Q: What does r²SCAN+rVV10 give for Ba2GeLaSe5 (space group Cmc2_1)?
A: The elastic constant (C44) is 15.6 GPa, the elastic constant (C55) is 28.4 GPa and the elastic constant (C66) is 22.7 GPa.

Task: estimate the r²SCAN result for Cu2Ge2HfSc (space group P3m1).
Answer: electrons per atom (filled shells, Ge 4s) 1.4, band centre from the Fermi level (filled shells, Ge 4s) -9.71 eV, electrons per atom (filled shells, Ge 4p) 3.4 and band centre from the Fermi level (filled shells, Ge 4p) -3.67 eV

Q: What does r²SCAN give for ordered LaAu2Ge0.5Si1.5 (space group P-4m2)?
A: The reflectance (450 nm) is 54 %, the reflectance (550 nm) is 54 %, the reflectance (633 nm) is 50 % and the reflectance (650 nm) is 49 %.

Q: What does r²SCAN give for AlC2PTa4 (space group P-6m2)?
A: The reflectance (450 nm) is 48 %, the reflectance (550 nm) is 46 %, the reflectance (633 nm) is 48 % and the reflectance (650 nm) is 48 %.

Q: What does r²SCAN+rVV10 give for BrCl2CsPb (space group P4/mbm)?
A: The computed least direct gap is 2.27 eV and the computed band gap with spin-orbit coupling is 1.38 eV.
In the lab, BrCl2CsPb (alloy, Pnma) shows a band gap of 2.88 eV.

Q: What does r²SCAN+rVV10 give for AsSe4Ti (space group C2/m)?
A: The wavelength (dip in reflectance) is 510 nm and the reflectance (dip in reflectance) is 32 %.

Task: estimate the HSE result for Ca2NiO4 (space group I4/mmm).
Answer: computed gap of one spin 2.10 eV

Task: estimate the r²SCAN result for Mg3Ag7In2 (space group I4/mmm).
Answer: formation energy -0.15 eV per atom

Task: estimate the r²SCAN shifted to the HSE06 gap result for NdO9Ta3 (space group P2_1/m).
Answer: refractive index at long wavelengths 2.12, electronic permittivity 4.50, refractive index at 589 nm 2.17, birefringence at long wavelengths 0.098, birefringence at 589 nm 0.112 and Abbe number 30

Task: estimate the r²SCAN result for Al11NO15 (space group P1).
Answer: electron density of states mass 0.40 m_e, effective density of conduction states at 300 K 6.3e+18 per cm³, distance to the next conduction band 1.72 eV, hole mass 3.4 m_e, hole density of states mass 7.5 m_e and effective density of valence states at 300 K 5.2e+20 per cm³

Q: What does r²SCAN give for ordered Ba0.05Sr0.2Ca0.75 (space group P4/mmm)?
A: The formation energy is 0.02 eV per atom.

Q: What does r²SCAN give for Fe3Rh (space group P4/mmm)?
A: The interband ε2 (0.5 eV) is 49, the interband ε2 (0.75 eV) is 51, the interband ε2 (1 eV) is 34, the interband ε2 (1.25 eV) is 30, the interband ε2 (1.5 eV) is 25 and the interband ε2 (2 eV) is 26.

Task: estimate the r²SCAN with spin–orbit coupling result for GaIrTiZn (space group F-43m).
Answer: r2SCAN gap with the coupling 0.39 eV

Task: estimate the r²SCAN result for Sc3NbSn2C2 (space group P3m1).
Answer: states at the Fermi level per eV per atom of its element (Sc 3d) 0.84, states at the Fermi level per eV per atom of its element (Nb 4d) 1.06, states at the Fermi level per eV per atom of its element (Sn 5s) 0.039, states at the Fermi level per eV per atom of its element (Sn 5p) 0.32 and states at the Fermi level per eV per atom of its element (C 2p) 0.079

Q: What does r²SCAN+rVV10 give for rock-salt GdTe?
A: The mean Bader basin volume (Gd) is 19.7 Å³ and the mean Bader basin volume (Te) is 39.6 Å³.

Task: estimate the r²SCAN+rVV10 result for K3RhCl6 (space group P21/c).
Answer: electron mass (at 2° from c) 1.7 m_e, electron mass (along b) 2.2 m_e and electron mass (at 2° from the normal to the bc plane) 6.1 m_e

Q: What does r²SCAN+U give for Ba3Cr2SbO9 (space group Ama2)?
A: The electrons per atom (filled shells, Ba 5p) is 5.9, the band centre from the valence band top (filled shells, Ba 5p) is -11.17 eV, the electrons per atom (filled shells, Cr 3d) is 4.1, the band centre from the valence band top (filled shells, Cr 3d) is -2.70 eV, the electrons per atom (filled shells, Sb 5s) is 0.6 and the band centre from the valence band top (filled shells, Sb 5s) is -8.87 eV.

Q: What does r²SCAN give for Ag8Ba3Mg3 (space group Immm)?
A: The states at the Fermi level per eV per atom of its element (Ba 5d) is 0.80 and the states at the Fermi level per eV per atom of its element (Ag 4d) is 0.030.

Q: What does r²SCAN give for AmCNa2O7P (space group P2_1/m)?
A: The site moments (Am) is 5.51 μB.

Q: What does r²SCAN give for Pd4Y2Zn5 (space group Fmmm)?
A: The mean Bader basin volume (Y) is 16.4 Å³, the mean Bader basin volume (Pd) is 21.0 Å³ and the mean Bader basin volume (Zn) is 15.8 Å³.

Task: estimate the r²SCAN result for YAcCo4B4 (space group P4/mmm).
Answer: electrons per atom (filled shells, Y 4d) 2.0, band centre from the Fermi level (filled shells, Y 4d) -3.33 eV, electrons per atom (filled shells, Ac 6d) 2.2, band centre from the Fermi level (filled shells, Ac 6d) -3.30 eV, electrons per atom (filled shells, Ac 5f) 0.4 and band centre from the Fermi level (filled shells, Ac 5f) -3.45 eV

Q: What does r²SCAN give for GaGeHf4 (space group I422)?
A: The wavelength (dip in reflectance) is 480 nm and the reflectance (dip in reflectance) is 42 %.

Q: What does r²SCAN give for AsBi6O12 (space group R-3)?
A: The interband ε2 (0.5 eV) is 5.4, the interband ε2 (0.75 eV) is 1.8, the interband ε2 (1 eV) is 1.0, the interband ε2 (1.25 eV) is 1.3, the interband ε2 (1.5 eV) is 1.2 and the interband ε2 (2 eV) is 0.44.

Task: estimate the r²SCAN result for BaIrZn3 (space group Pm-3m) (remark: metallic, and in good metals electrons carry most of the heat).
Answer: bulk over shear modulus 2.80, longitudinal sound speed 3.86 km/s, transverse sound speed 1.90 km/s, mean sound speed 2.13 km/s, Debye temperature 223 K and minimum lattice thermal conductivity 0.53 W/(m K)